First-principles data

At the HSE06 level, Ge substituting for As in InGa4P3As2 (I-4m2) (1 in 6) shows a calculated max. energy gap near E<sub>F</sub> of 1.185 eV and a calculated energy gap between occupied and unoccupied states of 0.000 eV.
At the HSE06 level, InNbO4 (Pnc2) shows a calculated max. energy gap near E<sub>F</sub> of 4.992 eV and a calculated energy gap between occupied and unoccupied states of 4.992 eV.
According to LMBJ, Ga substituting for Si (site 2 of 3) in Si7CGe6 (R3) (1 in 14) has a calculated max. energy gap near E<sub>F</sub> of 0.966 eV and a calculated energy gap between occupied and unoccupied states of 0.000 eV.
At the HSE06 level, the Se<sub>P</sub> defect (site 2 of 2) in trigonal Ga<sub>2</sub>InPAs<sub>2</sub> (P3m1) (1 in 8) shows a calculated max. energy gap near E<sub>F</sub> of 0.297 eV and a calculated energy gap between occupied and unoccupied states of 0.000 eV.
At the OFR2 level, tetragonal NbLaO<sub>4</sub> (I4<sub>1</sub>/a) shows a calculated max. energy gap near E<sub>F</sub> of 4.229 eV and a calculated energy gap between occupied and unoccupied states of 4.229 eV. As measured, NbLaO4 (monoclinic fergusonite, C2/c) has a band gap of 4.35 eV (powder, UV-vis diffuse reflectance).
At the HSE06 level, the neutral Va<sub>O</sub> defect (site 4 of 6) in monoclinic LuCa<sub>4</sub>B<sub>3</sub>O<sub>10</sub> (Cm) (36-atom cell) shows a calculated max. energy gap near E<sub>F</sub> of 3.638 eV and a calculated energy gap between occupied and unoccupied states of 3.638 eV.
According to HSE06, the neutral O<sub>i</sub> defect in monoclinic SnCaBr<sub>4</sub> (C2/m) (36-atom cell) has a calculated max. energy gap near E<sub>F</sub> of 2.801 eV and a calculated energy gap between occupied and unoccupied states of 2.801 eV.
According to HSE06, tetragonal AlGaCu<sub>2</sub>Te<sub>4</sub> (I-42m) has a calculated max. energy gap near E<sub>F</sub> of 1.055 eV and a calculated energy gap between occupied and unoccupied states of 1.055 eV. In experiments on AlGaCu2Te4 (alloy, I-42d), the band gap is 1.42 eV (nanostructure).
At the HSE06 level, orthorhombic Zn<sub>2</sub>Cd<sub>3</sub>S<sub>4</sub>Te (Imm2) shows a calculated max. energy gap near E<sub>F</sub> of 1.255 eV and a calculated energy gap between occupied and unoccupied states of 1.255 eV.
According to HSE06, orthorhombic Ni<sub>3</sub>Cs<sub>2</sub>S<sub>4</sub> (Fmmm) has a calculated max. energy gap near E<sub>F</sub> of 2.415 eV and a calculated energy gap between occupied and unoccupied states of 2.415 eV.
At the sX-LDA level, the Sb<sub>Se</sub> defect (site 1 of 3) in orthorhombic In<sub>4</sub>Se<sub>3</sub>S (Imm2) (1 in 12) (remark: doubtful: the moment doesn't fit the electron count, so bands are partly filled on this k-mesh) shows a calculated max. energy gap near E<sub>F</sub> of 0.514 eV, a calculated energy gap between occupied and unoccupied states of 0.000 eV, a total spin moment per cell of 0.750 μB and a largest on-site spin moment of 0.348 μB.
According to r²SCAN50, the neutral Sb<sub>P</sub> defect (site 1 of 2) in trigonal Ga<sub>6</sub>P<sub>2</sub>AsSb<sub>3</sub> (P3m1) (36-atom cell) has a calculated max. energy gap near E<sub>F</sub> of 2.369 eV and a calculated energy gap between occupied and unoccupied states of 2.369 eV.
At the r²SCANh level, Bi substituting for As in Mg2Si2P3As (C2) (1 in 8) shows a calculated max. energy gap near E<sub>F</sub> of 1.857 eV and a calculated energy gap between occupied and unoccupied states of 1.857 eV.
At the LDA level, the Ga<sub>Al</sub> defect in monoclinic Al<sub>2</sub>K<sub>2</sub>O<sub>3</sub>F<sub>2</sub> (C2/m) (25% Ga) shows a calculated max. energy gap near E<sub>F</sub> of 3.605 eV and a calculated energy gap between occupied and unoccupied states of 3.605 eV.
At the HSE06 level, orthorhombic GeSiO<sub>4</sub> (Cmmm) shows a calculated max. energy gap near E<sub>F</sub> of 5.382 eV and a calculated energy gap between occupied and unoccupied states of 5.382 eV.
According to HISS, trirutile Ta<sub>2</sub>ZnO<sub>6</sub> has a calculated max. energy gap near E<sub>F</sub> of 5.349 eV and a calculated energy gap between occupied and unoccupied states of 5.349 eV. Experimentally, Ta2ZnO6 (Pbcn) has a band gap of 4.36 eV.
According to r²SCAN+rVV10, the neutral Va<sub>Rb</sub> defect in tetragonal MnKRb<sub>2</sub>F<sub>6</sub> (I4/m) (30-atom cell) has a calculated max. energy gap near E<sub>F</sub> of 1.717 eV and a calculated energy gap between occupied and unoccupied states of 0.000 eV.
At the RS-DDH level, the Ni<sub>Nb</sub> defect in monoclinic NbLaBa<sub>2</sub>O<sub>6</sub> (C2/m) (1 in 4) shows a calculated max. energy gap near E<sub>F</sub> of 1.836 eV, a calculated energy gap between occupied and unoccupied states of 1.063 eV, a total spin moment per cell of 1 μB and a largest on-site spin moment of 0.345 μB.
According to HSE06, the neutral K<sub>i</sub> defect in tetragonal MgKRbH<sub>4</sub> (I4mm) (63-atom cell) (remark: doubtful: the k-mesh, or the interpolation on it, may be too coarse) has a calculated max. energy gap near E<sub>F</sub> of 4.064 eV.
According to TASK, CsRbSb2S4 (C2, no. 5) has a calculated max. energy gap near E<sub>F</sub> of 2.937 eV and a calculated energy gap between occupied and unoccupied states of 2.937 eV.
According to HISS, a neutral Te vacancy (3-fold site) in a sheet of Sb2Te5 (35-atom cell) has a calculated max. energy gap near E<sub>F</sub> of 0.751 eV and a calculated energy gap between occupied and unoccupied states of 0.751 eV.
At the HSE06 level, a neutral Al interstitial in CaAlAsO (P63mc) (32-atom cell) shows a calculated max. energy gap near E<sub>F</sub> of 1.724 eV and a calculated energy gap between occupied and unoccupied states of 0.000 eV.
According to HSE06, tetragonal Ge<sub>3</sub>N<sub>4</sub> (I4<sub>1</sub>/amd) has a calculated max. energy gap near E<sub>F</sub> of 3.454 eV and a calculated energy gap between occupied and unoccupied states of 3.454 eV.
At the HSE06 level, tetragonal TaGdNaKO<sub>5</sub> (P4/nmm) shows a calculated max. energy gap near E<sub>F</sub> of 4.847 eV, a calculated energy gap between occupied and unoccupied states of 4.847 eV and a largest on-site spin moment of 6.958 μB.
At the HSE06 level, the Pd<sub>S</sub> defect in orthorhombic InS (Pnnm) (1 in 16) shows a calculated max. energy gap near E<sub>F</sub> of 1.414 eV and a calculated energy gap between occupied and unoccupied states of 1.414 eV. Experimentally, undoped InS (orthorhombic, Pnnm) has a band gap of 2.07 eV (4.2 K).
According to LMBJ, hexagonal CdS (P6<sub>3</sub>mc) has a calculated max. energy gap near E<sub>F</sub> of 2.683 eV and a calculated energy gap between occupied and unoccupied states of 2.683 eV. Experimentally, CdS (phase not stated) has a band gap of 2.4 eV (bulk crystal).
According to v2-sregTM, La substituting for Ba in Ba6ZrO8 (I4/mmm) (1 in 12) has a calculated max. energy gap near E<sub>F</sub> of 2.583 eV and a calculated energy gap between occupied and unoccupied states of 0.000 eV.
According to HISS, the Ga<sub>Sn</sub> defect in trigonal Sn<sub>2</sub>Hf<sub>3</sub>S<sub>2</sub>Se<sub>8</sub> (P-3m1) (1 in 6) (remark: doubtful: the run may have ended in a false, metastable or unconverged electronic or spin state) has a calculated max. energy gap near E<sub>F</sub> of 0.898 eV, a calculated energy gap between occupied and unoccupied states of 0.000 eV, a total spin moment per cell of 0.000 μB and a largest on-site spin moment of 0.079 μB.
According to HSE06, the Li<sub>Cd</sub> defect in orthorhombic CdBa<sub>2</sub>Sb<sub>2</sub> (Ibam) (25% Li) has a calculated max. energy gap near E<sub>F</sub> of 0.842 eV and a calculated energy gap between occupied and unoccupied states of 0.000 eV.
According to r²SCAN+D3(BJ)-ATM, the Zn<sub>Ga</sub> defect in chalcopyrite GaAgSe<sub>2</sub> (I-42d) (1 in 10) has a calculated max. energy gap near E<sub>F</sub> of 0.907 eV and a calculated energy gap between occupied and unoccupied states of 0.000 eV. Experiment gives undoped GaAgSe2 (I-42d) a band gap of 1.7 eV (optical absorption edge).
At the PBEsol level, the Sb<sub>Nb</sub> defect in tetragonal NbKO<sub>3</sub> (P4mm) (25% Sb) shows a calculated max. energy gap near E<sub>F</sub> of 2.307 eV and a calculated energy gap between occupied and unoccupied states of 2.307 eV.
At the SOGGA level, Te substituting for S (site 1 of 3) in Ag2CdSiS4 (Pmn21) (6.25% Te) shows a calculated max. energy gap near E<sub>F</sub> of 0.698 eV and a calculated energy gap between occupied and unoccupied states of 0.698 eV. When undoped Ag2CdSiS4 (Pmn21) is measured, the band gap is 2.56 eV (powder, diffuse reflectance).